DFT results

ZrO2 (space group P42/m) was studied in GGA-PBE, where its heat of formation equals -3.3 eV/atom. Measurements on ZrO2 (phase not stated) find a formation enthalpy of -258.2 kcal/mol (298 K).
Within GGA-PBE, NaCuHf2Se5 (space group Cmcm) is found to have an atomic volume of 24 Å^3/atom. In experiments on NaCuHf2Se5 (Cmcm), the volume is 23.10 Å³/atom (diffraction).